First-principles data

formula; space group; theory; remark; result; experimental value
minrecordite CaZnC2O6; -; PBEsol; -; "mean high-frequency relative permittivity 3.111; polarization-averaged long-wavelength refractive index 1.764; signed birefringence (n_ε − n_ω) -0.226"; refractive index = 1.55 (minrecordite, at 589 nm, along c)
Li2BaCaH6; Fm-3m; PBEsol; -; "mean high-frequency relative permittivity 5.462; polarization-averaged long-wavelength refractive index 2.337; signed birefringence (n_ε − n_ω) 0.000"; -
Br1 Cl1 Mg1 Na4 Te2; I4mm; LDA; -; mean high-frequency relative permittivity 4.859; -
ordered In0.5Al0.5N; Pmn21; PBEsol; doubtful; mean high-frequency relative permittivity 6.253; -
ordered Ti0.5Zr0.5O2; P21/c; PBEsol; -; "mean high-frequency relative permittivity 6.450; polarization-averaged long-wavelength refractive index 2.540"; Ti0.5Zr0.5O2 (Pbcn): refractive index = 2.2 (film, at 500 nm)
ordered ZnSe0.5Te0.25S0.25; I-42m; LDA; -; "mean high-frequency relative permittivity 7.686; polarization-averaged long-wavelength refractive index 2.772"; -
Cl3 Cs1 Pb1; R3m; r2SCAN; -; "mean high-frequency relative permittivity 3.642; polarization-averaged long-wavelength refractive index 1.909"; -
ordered Si0.5Ge1.5N2O; P1; PBE; -; "mean high-frequency relative permittivity 3.935; polarization-averaged long-wavelength refractive index 1.984"; -
low cristobalite (SiO2); -; PBEsol; -; "mean high-frequency relative permittivity 2.253; polarization-averaged long-wavelength refractive index 1.501; signed birefringence (n_ε − n_ω) -0.004"; electronic permittivity = 2.211 (in the basal plane), refractive index = 1.48 (low (α) cristobalite, at 589 nm, mean index), size of the birefringence = 0.003 (α-cristobalite, single crystal, average value for the natural mineral)
ordered Sc0.6In0.4N; Immm; PBEsol; doubtful; "mean high-frequency relative permittivity 9.533; polarization-averaged long-wavelength refractive index 3.087"; -
ordered LiTa0.5Nb0.5O3; R3; PBE; -; "mean high-frequency relative permittivity 5.219; polarization-averaged long-wavelength refractive index 2.284; signed birefringence (n_ε − n_ω) -0.015"; -
Br3 Cl3 Pt1 Rb2; R3m; r2SCAN+D3(BJ); -; mean high-frequency relative permittivity 3.184; -
ScAlIn2O6; R3; PBEsol; -; "mean high-frequency relative permittivity 4.494; polarization-averaged long-wavelength refractive index 2.120; signed birefringence (n_ε − n_ω) -0.080"; -
Ca1 F6 Mg1 Rb2; Fm-3m; PBE; -; "mean high-frequency relative permittivity 2.161; polarization-averaged long-wavelength refractive index 1.470; signed birefringence (n_ε − n_ω) 0.000"; -
cubic BaTiO3; Pm-3m; PBE; -; "mean high-frequency relative permittivity 6.777; polarization-averaged long-wavelength refractive index 2.603; signed birefringence (n_ε − n_ω) 0.000"; "refractive index = 2.4 (cubic, single crystal, approximate, above Curie point, interferometry); BaTiO3 (P4mm): electronic permittivity = 5.4, size of the birefringence = 0.064 (single crystal, at 600 nm)"
B1 RbF; -; PBEsol; -; "mean high-frequency relative permittivity 2.146; polarization-averaged long-wavelength refractive index 1.465; signed birefringence (n_ε − n_ω) 0.000"; electronic permittivity = 1.9 (NaCl type, infrared reflectivity oscillator fit), refractive index = 1.398 (at 589.3 nm, immersion method)
Cs2PdCl6; Fm-3m; PBEsol; -; "mean high-frequency relative permittivity 3.540; polarization-averaged long-wavelength refractive index 1.881; signed birefringence (n_ε − n_ω) 0.000"; -
brucite (H2MgO2); -; PBE+D3(BJ); -; "mean high-frequency relative permittivity 2.642; polarization-averaged long-wavelength refractive index 1.625; signed birefringence (n_ε − n_ω) -0.006"; electronic permittivity = 2.5 (brucite, single crystal, along c, square of measured refractive index), refractive index = 1.56 (brucite, at 589.3 nm), size of the birefringence = 0.021 (brucite, single crystal, at 589 nm, maximum birefringence)
Cd1 Li2 S4 Sn1; Pmn21; PBEsol; -; "mean high-frequency relative permittivity 5.149; polarization-averaged long-wavelength refractive index 2.269"; -
ordered In0.5Ga0.5ScO3; Cm; PBEsol; -; "mean high-frequency relative permittivity 4.604; polarization-averaged long-wavelength refractive index 2.146"; -
Mg6 Se5 Te1; P31m; PBEsol; -; "mean high-frequency relative permittivity 4.920; polarization-averaged long-wavelength refractive index 2.218; signed birefringence (n_ε − n_ω) 0.035"; -
cubic BaCl2; -; PBEsol; -; "mean high-frequency relative permittivity 3.046; polarization-averaged long-wavelength refractive index 1.745; signed birefringence (n_ε − n_ω) 0.000"; BaCl2 (monoclinic): refractive index = 1.7361 (single value)
C2 Si1 Ti1; P3m1; PBE; doubtful; "mean high-frequency relative permittivity 14.61; polarization-averaged long-wavelength refractive index 3.822"; -
O3 Si1 Zn1; Ibam; PBEsol; -; "mean high-frequency relative permittivity 2.701; polarization-averaged long-wavelength refractive index 1.643"; O3 Si1 Zn1 (amorphous): refractive index = 1.65 (at 589 nm)
ordered Ga0.5Al0.5B2N3; P3m1; LDA; -; "mean high-frequency relative permittivity 5.079; polarization-averaged long-wavelength refractive index 2.254"; -
ordered Mg0.25Cd0.5Zn0.25Se; I-4; r2SCAN+D3(BJ); -; "mean high-frequency relative permittivity 5.765; polarization-averaged long-wavelength refractive index 2.401"; -
O3 Rb2 Sn2; R-3m; PBEsol; doubtful; "mean high-frequency relative permittivity 5.246; polarization-averaged long-wavelength refractive index 2.291"; -
Ba2 O6 Sn1 Ti1; Fm-3m; PBE; -; "mean high-frequency relative permittivity 5.333; polarization-averaged long-wavelength refractive index 2.309; signed birefringence (n_ε − n_ω) 0.000"; -
Ba1 O6 Pb1 Ti2; I4mm; LDA; -; "mean high-frequency relative permittivity 7.096; polarization-averaged long-wavelength refractive index 2.664"; -
cubic Li2S; -; PBE; -; "mean high-frequency relative permittivity 3.887; polarization-averaged long-wavelength refractive index 1.972; signed birefringence (n_ε − n_ω) 0.000"; -
ordered Hf0.75Ti0.25O2; I-42m; PBE; -; "mean high-frequency relative permittivity 5.364; polarization-averaged long-wavelength refractive index 2.316; signed birefringence (n_ε − n_ω) -0.148"; -
ordered Ba0.5Sr0.5HfO3; Fm-3m; PBE; -; "mean high-frequency relative permittivity 4.500; polarization-averaged long-wavelength refractive index 2.121; signed birefringence (n_ε − n_ω) 0.000"; -